DFT results

Within r²SCAN, a neutral monovacancy (VRh) in face-centered cubic metallic rhodium (27-atom supercell) is found to have a near-Fermi-level density of states (DOS, window half-width ≈ 0.4 eV) of 1.408 states/eV per atom.

Within PBEsol, a neutral Co vacancy defect (VCo) in Ni6CoMn (P4/mmm, No. 123) (32-atom supercell) is found to have a mean outward relaxation of the nearest neighbours around the defect of -0.015 Å and a largest displacement magnitude among host-lattice atoms of 0.017 Å.

CoMnBaAs2 (I-4m2, No. 119) was studied in PBE (remark: doubtful), where its near-Fermi-level density of states (DOS, window half-width ≈ 0.2 eV) equals 0.654 states/eV per atom, its near-E_F spin polarization equals 24.58 % and its maximum atom-resolved spin moment equals 2.792 μB.

A (001) film of RuPt4 (about 14 Å thick ({110} on the underlying cubic axes)) was studied in PBE, where its near-Fermi-level density of states (DOS, window half-width ≈ 0.2 eV) equals 1.121 states/eV per atom.

ordered Ga0.5Al0.5N(1 0 0) (P-4m2, No. 115) (7.9 Å thick film) was studied in PBE0@PBE, where its electron affinity equals 3.0 eV.

A nanosheet of ordered Sn0.75Ge0.25Se (Cm, No. 8) (2-layer slab) was studied in LDA (remark: doubtful), where its VBM depth below vacuum equals 3.9 eV.

Within PBE, the (100) surface of FeRh2Sb (I4/mmm) (8.1 Å film) is found to have a vacuum work function of 4.5 eV.

AgCo (P-6m2, No. 187) was studied in LDA, where its net magnetic moment μ equals 0.8 Bohr magnetons per atom.

The (010) surface of MgLa6In (Cm) (7.5 Å film) was studied in PBE, where its vacuum work function equals 2.8 eV.

Pt2SnSe6 (R-3, No. 148) was studied in PET-OMat-S (machine-learned potential) (remark: doubtful: it includes the strain energy of another functional's geometry), where its formation energy equals -0.4 eV per atom.

NbZr3C4(11-20) (R-3m, No. 166) (4.9 Å thick film) was studied in PET-MAD-S 1.6 (machine-learned potential), where its surface energy equals 3.5 J m-2.

Al4ZnNi(1 0 0) (I422, No. 97) (9.1 Å thick film) was studied in r²SCAN, where its mean nearest-neighbour distance equals 2.416 Å, its slab thickness between the outermost nuclei equals 7.469 Å and its shortest interatomic distance equals 2.366 Å.

Within HSE06@PBE, monoclinic hafnium dioxide(0 1 0) (7.7 Å thick film) is found to have a calculated minimum direct band gap of 3.348 eV. As measured, bulk HfO2 (monoclinic, P21/c) has a smallest direct gap of 5.61 eV (powder, 300 K, diffuse reflectance).

Ge substituting for P in Na4HgP2 (R-3m) (1 in 8) was studied in PET-OMat-S (machine-learned potential), where its substitution energy E_sub equals 1.4 eV.

A neutral B vacancy defect (VB) in InBaBO3F2 (P-62c, No. 190) (48-atom supercell, elemental reference states) was studied in PBEsol, where its ΔE_f equals 10.7 eV.

Within LDA, Y on the In site (YIn) in Al2GaInN4 (P3m1, No. 156) (1/4 substitution) is found to have a calculated maximum gap around the Fermi energy of 1.408 eV and a calculated energy gap between occupied and unoccupied states of 1.408 eV.